Task: estimate the PBEsol result for ScAsO4 (scandium orthoarsenate) in P21/c.
Answer: volume per atom 10.5 Å³ per atom

Task: estimate the PBEsol result for Zr4C3O in Cmmm.
Answer: volume per atom 12.5 Å³ per atom

Task: estimate the rev-vdW-DF2 result for Hf2VSe6 in R-3.
Answer: volume per atom 23.1 Å³ per atom

Q: What does LDA give for Pt4BiSb3As4 in R3?
A: The volume per atom is 19.9 Å³ per atom.

Task: estimate the HSE06+D3(BJ) result for MoReS2Te2 in Cm.
Answer: volume per atom 19.8 Å³ per atom

Q: What does r2SCAN give for Hf4BiAsP2 in P-6m2?
A: The volume per atom is 20.0 Å³ per atom.

Task: estimate the PET-OMat-S (machine-learned potential) result for La6ZnIn5 in Cmmm.
Answer: volume per atom 30.5 Å³ per atom

Q: What does PBEsol give for LaYAuZn in P4mm?
A: The volume per atom is 23.7 Å³ per atom.

Task: estimate the PBEsol result for BeHg2S3 in Cmc21.
Answer: volume per atom 20.8 Å³ per atom

Task: estimate the MACE-MPA-0 (machine-learned potential) result for HfTa2Al2 in P4/mbm.
Answer: volume per atom 17.6 Å³ per atom

Q: What does PBEsol give for MnFe3PtPd in Pmm2 (remark: doubtful)?
A: The volume per atom is 12.5 Å³ per atom.

Task: estimate the AM05 result for LiAuS2 in C2/m.
Answer: volume per atom 19.4 Å³ per atom

Task: estimate the PET-MAD-S 1.6 (machine-learned potential) result for Ba3Ag2Au2In2 in Cm.
Answer: volume per atom 29.7 Å³ per atom

Q: What does rev-vdW-DF2 give for PdSeI2 in P21/m?
A: The volume per atom is 28.2 Å³ per atom.

Q: What does PBEsol give for ZrAuIn2 in P4/mmm?
A: The volume per atom is 20.0 Å³ per atom.

Task: estimate the PET-OMAD-S (machine-learned potential) result for CsCdAs in P4/nmm.
Answer: volume per atom 30.5 Å³ per atom

Q: What does MN15 give for tetragonal silver indium diselenide?
A: The volume per atom is 27.6 Å³ per atom.
Experimentally, it has a volume of 27.27 Å³/atom (diffraction).

Task: estimate the r2SCAN result for FeZn2Al4Ga2 in Amm2.
Answer: volume per atom 14.8 Å³ per atom

Task: estimate the PET-OMat-S+D3(BJ) (machine-learned potential) result for Hf2Pt2S3Se5 in Cm.
Answer: volume per atom 21.4 Å³ per atom

Task: estimate the PBEsol result for Hf3Ir3Co3AlIn2 in Imm2.
Answer: volume per atom 15.4 Å³ per atom

Q: What does PBEsol give for BaGa2Te4 in Cccm?
A: The volume per atom is 34.0 Å³ per atom.

Task: estimate the HSE06 result for double perovskite NaBa2O6I.
Answer: volume per atom 14.5 Å³ per atom

Task: estimate the PET-OMat-S (machine-learned potential) result for Ta5W in P4/mmm.
Answer: volume per atom 17.9 Å³ per atom

Q: What does r²SCAN+D3(BJ)-ATM give for YWC2 in Pnma?
A: The volume per atom is 12.9 Å³ per atom.

Task: estimate the r2SCAN result for Rb4CdP2 in R-3m.
Answer: volume per atom 40.6 Å³ per atom

Task: estimate the PET-MAD-S 1.6 (machine-learned potential) result for Ta2AuAl in I4/mmm.
Answer: volume per atom 16.6 Å³ per atom

Task: estimate the r2SCAN result for TaRu3 in P63/mmc.
Answer: volume per atom 14.5 Å³ per atom

Q: What does SOGGA give for PdPt3Ge2 in Pmc21?
A: The volume per atom is 15.1 Å³ per atom.

Task: estimate the MACE-MPA-0 (machine-learned potential) result for Mg3Hf2TiN6 in C2/m.
Answer: volume per atom 10.8 Å³ per atom

Task: estimate the PBEsol result for UPt in R-3m.
Answer: volume per atom 17.9 Å³ per atom
Measurements on UPt (Cmcm) find a volume of 21.93 Å³/atom (diffraction).

Task: estimate the r²SCAN+D3(BJ)-ATM result for Sr2La2O5 in Cmce.
Answer: volume per atom 15.8 Å³ per atom

Q: What does HISS give for SrPdGa2Si in C2?
A: The volume per atom is 19.3 Å³ per atom.